Simulation summary

Calculations on ordered In$_{0.4}$Ga$_{0.6}$As(100) surface (C2, No. 5) (18.5 Å thick film) with DFT-PBEsol yield a surface energy of 0.83 J/m². Calculations on GaAuLi$_2$(110) surface (F$\bar{4}$3m, No. 216) (6.5 Å thick film) with DFT (LDA) yield a density of states within about 0.2 eV of the Fermi level of 0.417 states/eV per atom. Calculations on the (110) face of NbN (niobium nitride) (I4$_1$md, No. 109) (9.3 Å thick film) with DFT-PBE yield an ionization potential of 2.98 eV. Calculations on Al substituting for Pt in a sheet of PtS2 (8.33% Al) with DFT-PBEsol yield a work function of 6.30 eV. Calculations on GaTaAs (C2, No. 5) with MACE-MPA-0 (machine-learned potential) yield a lowest optical phonon at the zone centre (negative if imaginary) of 83.30 cm⁻¹. With DFT-r2SCAN, we obtain for rosiaite-type lead metaantimonate a volume of 14.7 Å³ per atom. Experimentally, it has a volume of 14.54 Å³/atom (diffraction). Calculations on the point defect Si$_{Co}$[0] in NiCoHfSi$_2$ (I$\bar{4}$m2, No. 119) (25-atom supercell, elemental reference states) with DFT-PBEsol yield a formation energy of 1.50 eV. With LDA (VWN), we obtain for a two-dimensional crystal of rhombohedral molybdenum disulphide (1 monolayer) a mean electron effective mass of 0.46 electron masses. Calculations on Hf$_2$CSn MAX phase with LAK (remark: doubtful) yield a density of states within about 0.4 eV of the Fermi level of 0.319 states/eV per atom. Calculations on orthorhombic calcium chloride (Pnnm, No. 58) with HSE06@PBE yield a computed band gap of 7.15 eV. In the lab, CaCl2 (Pnnm) shows a band gap of 10.5 eV (single crystal, XPS and quantum yield). With DFT-PBE, we obtain for Mo$_5$Ti (P4/mmm, No. 123) a volume of 15.8 Å³ per atom. With DFT-PBEsol, we obtain for InGaAlP3 (Cm) a lattice constant a of 13.11 Å, a lattice constant b of 3.949 Å, a lattice constant c of 5.596 Å, a density of 3.860 g/cm³, a mean distance to the nearest neighbour of 2.385 Å and a β of the conventional cell of 115.2 °. With MACE-MPA-0 (machine-learned potential), we obtain for anatase titanium dioxide(110) surface (I4$_1$/amd, No. 141) (12.0 Å thick film) a surface energy of 1.07 J/m². Experiment gives TiO2 (anatase, I41/amd) a mean surface energy of 0.74 J/m² (anhydrous surface). Calculations on MoWC(11$\bar{2}$0) surface (P3m1, No. 156) (7.6 Å thick film) with DFT-PBEsol yield a mean distance to the nearest neighbour of 2.059 Å, a distance between the film's outermost nuclei of 6.216 Å and a shortest distance between two atoms of 2.023 Å. With MACE-MPA-0 (machine-learned potential), we obtain for PbSiGeC (I2$_1$2$_1$2$_1$, No. 24) a bulk modulus of 68 GPa. With DFT-PBEsol, we obtain for the (100) surface of TiW (Cmmm) (6.3 Å film) a density of states within about 0.2 eV of the Fermi level of 1.746 states/eV per atom. Calculations on ZnSnSe$_2$ (R3m, No. 160) with SevenNet-0+D3(BJ) (machine-learned potential) yield a volume of 26.9 Å³ per atom. Calculations on hexagonal nickel(II) telluride with WC yield a volume of 18.2 Å³ per atom. As measured, it has a volume of 18.15 Å³/atom (diffraction). With DFT-r2SCAN, we obtain for Sn$_2$Zn$_4$SiGeN$_8$ (P1, No. 1) a hole mass (harmonic mean over directions) of 0.522 m_e and an energy of mixing from Zn2SnSiN4 and Zn2SnGeN4 in the Pc structure of 2.447 meV/atom. With optB88-vdW, we obtain for InAg(100) surface (C2/m, No. 12) (14.3 Å thick film) (remark: doubtful: it includes the strain energy of another functional's geometry) a surface energy of 0.51 J/m². With DFT-PBEsol, we obtain for the point defect In$_{Ga}$[0] in InGaZnO$_4$ (IGZO) (R3m, No. 160) (28 atoms per supercell) a mean outward shift of the defect site's first shell of neighbours of 0.127 Å and a largest shift of a host atom of 0.160 Å. With PBE+D3, we obtain for the point defect H$_{i}$[0] in zinc aluminate spinel (28 atoms per supercell) a computed widest gap near the Fermi level of 1.236 eV and a computed gap between filled and empty levels of 0.620 eV. Calculations on ordered GaTe$_{0.5}$Se$_{0.5}$ (R3m, No. 160) with DFT-r2SCAN (remark: doubtful: it includes the strain energy of another functional's geometry) yield a formation energy of -0.54 eV per atom. Calculations on a sheet of orthorhombic GeS (Pnma) (1 layer) with DFT (LDA) yield an electron affinity of 3.63 eV. Measurements on GeS (Pnma) find an electron affinity of 4.11 eV (photoemission ionisation energy minus band gap).